DFT-r2SCAN run on YAgGeTe3 in #160 finished: atomic volume = 30.9 Å³ per atom
DFT-r2SCAN run on Tl3Er7In6O24 in #148 (remark: 4f moments left out) finished: magnetization M = 0.00 μB per atom
DFT-r2SCAN run on HoScGa(001) surface in #62 finished: surface energy per unit area = 1.34 J m-2
r²SCANh run on CdTiMoO6 in #143 finished: calculated minimum direct band gap = 3.90 eV, calculated band gap with SOC = 3.79 eV, crystal density = 5.40 g cm⁻³, decomposition energy (negative if stable) = 57 meV/atom
DFT-r2SCAN run on LiPdPtSb in #129 finished: crystal density = 11.25 g cm⁻³, cohesion energy = 4.02 eV per atom, total density of states (TDOS) at E_F = 0.399 per eV per atom
DFT-r2SCAN run on Mg2Cu6Si3(101) surface in #72 (remark: perhaps lowered by a distortion) finished: surface energy per unit area = 0.77 J m-2
DFT-r2SCAN run on magnesium oxide in #225 finished: E_f = -3.00 eV per atom [experimental value: formation enthalpy = -601.6 kJ/mol, or -3.118 eV/atom (298 K, microcrystal)]
DFT-r2SCAN run on boron nitride in #186 finished: E_f = -1.15 eV per atom [experimental value: BN (hexagonal, P63/mmc): formation enthalpy = -254.4 kJ/mol (298 K)]
Boltzmann equation in PET-MAD, on a structure that the potential relaxed and DFT didn't run on bixbyite alumina in #206, temperature: 300, grain: 20 finished: off-diagonal share of the lattice thermal conductivity at 300 K in an MLIP-based BTE calculation = 9.43 %, four-phonon scattering rate normalized to the total rate for heat-carrying phonons at 300 K (BTE with MLP force constants) = 2.4 %, phonon mean free path at 50% cumulative lattice thermal conductivity at 300 K (BTE, machine-learning potential) = 51.4 nm, BTE-calculated a-axis lattice thermal conductivity κ_L at T = 300 K using a machine learning potential (MLP) = 18.09 W/(m K), κ_ph,b (300 K, MLIP + BTE) = 18.09 W/(m K), c-axis κ_lat at 300 K from Boltzmann transport with a machine-learned force field = 18.09 W/(m K) [experimental value: Al2O3 (corundum, R-3c): thermal conductivity = 0.3 W/(cm K) (in the basal plane, 298 K); Al2O3 (sapphire, R-3c): thermal conductivity = 40 W/(m K) (single crystal, along c, 298 K)]
r²SCAN+rVV10 run on Cs2InGaTe4 in #121 finished: atomic volume = 37.7 Å³ per atom
r²SCAN+rVV10 run on Sn6Ge7Te10S3 in #146 finished: shear elastic modulus = 21 GPa, Young's modulus = 53 GPa
DFT-r2SCAN run on CrRh3O6 in R-3 finished: bulk modulus K = 247 GPa
DFT-r2SCAN run on Al2N3H3 in #36 (remark: without LO-TO splitting) finished: ω_max(Γ) = 3396 1/cm
DFT-r2SCAN run on In4Se5 in #87 finished: bulk modulus K = 53 GPa
DFT-r2SCAN run on V2MoSi(111) surface in #131 finished: surface energy per unit area = 2.93 J m-2
DFT-r2SCAN run on ScMo2C2H(01-13) surface in #164 finished: surface energy per unit area = 2.12 J m-2
r²SCAN+U run on Ca2AgNi2V2O8(AsO4) in P21/c finished: calculated band-gap energy = 2.57 eV
HSEsol run on Cr4Ti5GeO18 in #2 finished: calculated minimum direct band gap = 3.36 eV, calculated band gap with SOC = 3.34 eV, crystal density = 4.87 g cm⁻³, decomposition energy (negative if stable) = 25 meV/atom
DFT-r2SCAN run on TaW2 in #139 finished: E_f = -0.12 eV per atom
DFT-r2SCAN run on Rb2Bi in #62 finished: shear elastic modulus = 5 GPa, Young's modulus = 14 GPa
DFT-r2SCAN run on Cs4SnO4 in #218 finished: bulk modulus K = 34 GPa
DFT-HSE06 run on LiSm3SiSe4S3 in #173 (remark: 4f levels left out) finished: calculated band-gap energy = 2.42 eV
DFT-r2SCAN run on platinum dioxide in #62 finished: calculated band-gap energy = 1.34 eV [experimental value: PtO2 (P-3m1): band gap = 1.3 eV (film, optical)]
DFT-r2SCAN run on PrW2Si2C(103) surface in #123 finished: surface energy per unit area = 1.86 J m-2